Calculated properties

PBEsol gives Mg3Y2Mn [P4/mmm] a B_0 of 46 GPa.
PET-OMat-S (machine-learned potential) gives Sr2Cu3Sn [R-3m] (remark: without LO-TO splitting) a maximum zone-center phonon frequency (no LO-TO splitting) of 153 cm⁻¹.
r2SCAN predicts that CaCo2O6 [P-31m] (+2.25% uniaxial strain along [11-20]) has a spin polarization near the Fermi level of -100 %, a maximum local spin moment of 1.099 μ_B and an applied uniaxial stress (σ > 0 for tension) of 3.754 GPa.
HSE06 predicts that Si2CGe [P-4m2] (-0.5% uniaxial strain along [100]) has a theoretical direct gap E_g,dir of 0.328 eV, a total energy per atom referenced to zero strain of 0.279 meV/atom and an applied uniaxial stress (σ > 0 for tension) of -1.181 GPa.
MVS gives TaNi5 [F-43m] (-1.2% uniaxial strain along [111]) a DOS near E_F (about ±0.2 eV) of 0.747 states/eV per atom.
MACE-MPA-0 (machine-learned potential) gives HfTaSi2CGe3 [Cm] an E_f of 0.06 eV/atom.
HISS gives hexagonal Pd2Ge a mean atomic volume of 14.8 A^3/atom.
SCAN+rVV10 predicts that LiTl4F5 [I4/m] (remark: doubtful: it includes the strain energy of another functional's geometry) has an E_f of -2.13 eV/atom.
r2SCAN gives Y2AlN3 [Immm] a mean atomic volume of 12.7 A^3/atom.
PBEsol predicts that La2YAlN [P4/mmm] has a mean atomic volume of 24.1 A^3/atom.
TM predicts that WRu2Ag [Cmcm] has a DOS near E_F (about ±0.2 eV) of 1.000 states/eV per atom.
r2SCAN predicts that GaB3P4 [Cm] has a B_0 of 137 GPa.
r2SCAN+D3(BJ)-ATM gives Ga2Se3 [Cmc21] a mean atomic volume of 23.4 A^3/atom. When Ga2Se3 (Cc) is measured, the volume is 24.56 Å³/atom (diffraction).
PET-OMAD-S (machine-learned potential) gives ordered Mo0.5W0.5GeSi [Cmmm] an E_f of -0.30 eV/atom.
r2SCAN predicts that MgYZn4 [P6/mmm] has a mean atomic volume of 18.2 A^3/atom.
HISS predicts that wurtzite gallium arsenide (+4.5% shear strain between [0001] and [11-20]) has a wavenumber of the lowest-lying optical phonon at the Brillouin zone centre (negative if imaginary) of 66.03 cm⁻¹.
HSE06 predicts that ZrTiPdPtSi2 [I212121] has an E_f of -1.00 eV/atom.
PET-OMAD-S (machine-learned potential) predicts that ordered SnS0.2Se0.6Te0.2 [I4mm] has a wavenumber of the lowest-lying optical phonon at the Brillouin zone centre (negative if imaginary) of -57.19 cm⁻¹.
r2SCAN+rVV10 gives Zr2TiTe6 [R-3] an E_f of -0.97 eV/atom.
LDA predicts that Ta2MnRu [Fm-3m] has an E_f of -0.24 eV/atom.
SCAN gives Al4CN2O [I-42m] an E_f of -1.58 eV/atom.
HSE06 gives Ga3NP2 [Imm2] a theoretical direct gap E_g,dir of 1.233 eV.
MACE-MPA-0 (machine-learned potential) predicts that LaScNi2Sn2 [P-3m1] has a stiffness matrix element C44 of 39.39 GPa, a Poisson's ratio (Voigt–Reuss–Hill average) of 0.285, a v_L (polycrystal) of 4.470 km s⁻¹, an aggregate shear-wave velocity V_S of 2.450 km s⁻¹ and a Debye temperature from elastic wave velocities of 293.6 K.
HSE06 gives BaSrCaFeO5 [Imm2] a DOS near E_F (about ±0.4 eV) of 0.151 states/eV per atom, a spin polarization near the Fermi level of 100 %, a maximum local spin moment of 3.617 μ_B and a mixing energy relative to BaSr2FeO5 and BaCa2FeO5 in the Immm structure of 8.363 meV/atom.